First-principles data

| crystal | space group | case | functional | remark | result | experimental value |
|---|---|---|---|---|---|---|
| CuAl2-type FeGe2 | - | - | DFT (PBEsol) | - | electronic density of states near the Fermi level (within about 0.2 eV) 0.502 states/eV per atom; spin polarisation of the electronic states near the Fermi level -26.75 %; largest on-site spin moment 1.163 Bohr magnetons; MCA energy (positive for easy-axis anisotropy) -0.142 meV atom⁻¹; volumetric magnetocrystalline anisotropy Kmc (positive for easy axis, negative for easy plane) -1.653 MJ/m³; orbital magnetic moment μL of the most magnetic species 0.022 Bohr magnetons | ordered moment 1.2 μB (for Fe) |
| UFeS3 | Cmcm, no. 63 | - | DFT (PBEsol) | - | electronic density of states near the Fermi level (within about 0.2 eV) 1.303 states/eV per atom; spin polarisation of the electronic states near the Fermi level 86.51 %; largest on-site spin moment 1.777 Bohr magnetons | - |
| Sc2Al | P63/mmc, no. 194 | +1% biaxial strain in the (10-10) plane | DFT (PBEsol) | - | electronic density of states near the Fermi level (within about 0.2 eV) 1.327 states/eV per atom; elastic strain energy 1.788 meV atom⁻¹; avg. in-plane stress (+ = tension) 1.403 GPa | - |
| MgSc2Zr | P4/mmm, no. 123 | - | DFT (PBEsol) | - | electronic density of states near the Fermi level (within about 0.2 eV) 1.152 states/eV per atom; mean carrier speed at the Fermi energy 2.285 10⁵ m/s | - |
| MnCoAl2 | P4/mmm, no. 123 | - | DFT (PBEsol) | - | electronic density of states near the Fermi level (within about 0.2 eV) 0.663 states/eV per atom; mean carrier speed at the Fermi energy 3.019 10⁵ m/s; spin polarisation of the electronic states near the Fermi level -64.60 %; largest on-site spin moment 1.590 Bohr magnetons; MCA energy (positive for easy-axis anisotropy) -0.062 meV atom⁻¹; volumetric magnetocrystalline anisotropy Kmc (positive for easy axis, negative for easy plane) -0.838 MJ/m³ | - |
| Ba2Ag4InSn3 | P-4m2, no. 115 | - | hybrid DFT (HSE06) | - | electronic density of states near the Fermi level (within about 0.2 eV) 0.411 states/eV per atom; polycrystalline shear modulus in the Voigt-Reuss-Hill approximation 21.90 GPa; Young's modulus E in the Hill approximation 57.24 GPa; elastic tensor component C11 85.38 GPa; elastic tensor component C12 17.59 GPa; elastic tensor component C13 41.22 GPa | - |
| TiNb2Ir4Al | R-3m, no. 166 | - | DFT (PBEsol) | - | electronic density of states near the Fermi level (within about 0.2 eV) 0.732 states/eV per atom | - |
| Sc6AlGaO2 | Fmmm, no. 69 | -1.5% uniaxial strain along [010], other dimensions held | r²SCAN+SOC | - | electronic density of states near the Fermi level (within about 0.2 eV) 0.517 states/eV per atom | - |
| Sb2GaP2As | Imm2, no. 44 | on the lattice of In2GaP2As | DFT (r2SCAN) | - | electronic density of states near the Fermi level (within about 0.2 eV) 0.454 states/eV per atom | - |
| MgHf4N5 | I4/m, no. 87 | - | MS0 | - | electronic density of states near the Fermi level (within about 0.2 eV) 0.199 states/eV per atom | - |
| HfAgZn2 | Fm-3m | - | DFT (PBEsol) | - | electronic density of states near the Fermi level (within about 0.2 eV) 0.461 states/eV per atom; mean carrier speed at the Fermi energy 5.227 10⁵ m/s; polycrystalline shear modulus in the Voigt-Reuss-Hill approximation 41.27 GPa; Young's modulus E in the Hill approximation 111.3 GPa; elastic tensor component C11 151.4 GPa; elastic tensor component C12 108.7 GPa | - |
| CaAlBr6 | Fm-3m | - | DFT (LDA) | - | electronic density of states near the Fermi level (within about 0.2 eV) 0.824 states/eV per atom | - |
| Pd3Ge4 | C2/m, no. 12 | - | DFT (r2SCAN) | - | electronic density of states near the Fermi level (within about 0.2 eV) 0.325 states/eV per atom | - |
| TiRu4NiAl2 | R-3m, no. 166 | - | optB88-vdW | - | electronic density of states near the Fermi level (within about 0.2 eV) 0.672 states/eV per atom | - |
| FeB-type HfSi | Pnma, no. 62 | - | hybrid DFT (HSE06) | - | electronic density of states near the Fermi level (within about 0.2 eV) 0.158 states/eV per atom | - |
| Ca4Ni4Ga | C2/m, no. 12 | - | hybrid DFT (HSE06) | - | electronic density of states near the Fermi level (within about 0.2 eV) 0.384 states/eV per atom | - |
| CoRu2 | Cmcm | on the lattice of CoNi2 | hybrid DFT (HSE06) | - | electronic density of states near the Fermi level (within about 0.2 eV) 0.657 states/eV per atom | - |
| Mo2IrPt5 | Amm2, no. 38 | +2% biaxial strain in the (001) plane | DFT (PBEsol) | - | electronic density of states near the Fermi level (within about 0.2 eV) 0.806 states/eV per atom; elastic strain energy 17.74 meV atom⁻¹; avg. in-plane stress (+ = tension) 9.425 GPa | - |
| Sc2CuIn3 | P3m1, no. 156 | - | DFT (LDA) | - | electronic density of states near the Fermi level (within about 0.2 eV) 0.273 states/eV per atom | - |
| PtTe2 | P-3m1, no. 164 | - | DFT (PBEsol) | - | electronic density of states near the Fermi level (within about 0.2 eV) 0.440 states/eV per atom; mean carrier speed at the Fermi energy 5.434 10⁵ m/s | - |
| MnFe3 | P63/mmc | - | r²SCAN+SOC | - | electronic density of states near the Fermi level (within about 0.2 eV) 0.993 states/eV per atom; largest on-site spin moment 3.116 Bohr magnetons; largest single-atom μ_orb (magnitude) 0.038 Bohr magnetons | - |
| Mn3Ga | P63/mmc | - | WC | - | electronic density of states near the Fermi level (within about 0.2 eV) 1.488 states/eV per atom; spin polarisation of the electronic states near the Fermi level 63.82 %; largest on-site spin moment 1.085 Bohr magnetons | Mn3Ga (I4/mmm): ordered moment 3 μB (powder, for Mn, neutron diffraction) |
| Ta2SiSeTe | P3m1 | +2% uniaxial strain along [1-100] | r²SCAN+D3(BJ) | - | electronic density of states near the Fermi level (within about 0.2 eV) 0.264 states/eV per atom; elastic strain energy 3.570 meV atom⁻¹; axial stress under uniaxial loading (tensile positive) 2.677 GPa | - |
| Fe5Ge | P-3m1, no. 164 | - | DFT (PBEsol) | - | electronic density of states near the Fermi level (within about 0.2 eV) 0.823 states/eV per atom; spin polarisation of the electronic states near the Fermi level -21.64 %; largest on-site spin moment 2.367 Bohr magnetons | - |
| TiTaMn4 | F-43m, no. 216 | - | DFT (LDA) | - | electronic density of states near the Fermi level (within about 0.2 eV) 1.583 states/eV per atom; spin polarisation of the electronic states near the Fermi level 0.72 %; largest on-site spin moment 0.505 Bohr magnetons | - |
| CuAlSeTe | R3m, no. 160 | - | MN12-L | - | electronic density of states near the Fermi level (within about 0.2 eV) 0.191 states/eV per atom; mean carrier speed at the Fermi energy 3.297 10⁵ m/s | - |
| Mo4AgGeC2 | P-6m2, no. 187 | - | DFT (r2SCAN) | - | electronic density of states near the Fermi level (within about 0.2 eV) 0.505 states/eV per atom; polycrystalline shear modulus in the Voigt-Reuss-Hill approximation 78.81 GPa; Young's modulus E in the Hill approximation 209.1 GPa; elastic tensor component C11 319.1 GPa; elastic tensor component C12 117.0 GPa; elastic tensor component C13 162.7 GPa | - |
| Ti4Mn3Ru | Pmmm, no. 47 | on the lattice of V4Mn3Ru | DFT (r2SCAN) | - | electronic density of states near the Fermi level (within about 0.2 eV) 0.865 states/eV per atom | - |
| LuAg2 | P6/mmm, no. 191 | - | DFT (LDA) | - | electronic density of states near the Fermi level (within about 0.2 eV) 0.629 states/eV per atom; mean carrier speed at the Fermi energy 5.739 10⁵ m/s | - |
| ZrAu2Al | P63/mmc | -2.4% biaxial strain in the (0001) plane | SOGGA | - | electronic density of states near the Fermi level (within about 0.2 eV) 0.538 states/eV per atom; elastic strain energy 18.85 meV atom⁻¹; avg. in-plane stress (+ = tension) -6.900 GPa | - |
| WIr4 | I4/m | - | DFT (PBEsol) | - | electronic density of states near the Fermi level (within about 0.2 eV) 0.823 states/eV per atom | - |
| MnPt2Al | Cmmm, no. 65 | +2% biaxial strain in the (010) plane | rVV10 | not the ground state | electronic density of states near the Fermi level (within about 0.2 eV) 0.522 states/eV per atom; mean carrier speed at the Fermi energy 4.317 10⁵ m/s; spin polarisation of the electronic states near the Fermi level -6.12 %; largest on-site spin moment 3.824 Bohr magnetons; orbital magnetic moment μL of the most magnetic species 0.053 Bohr magnetons; elastic strain energy 6.161 meV atom⁻¹ | - |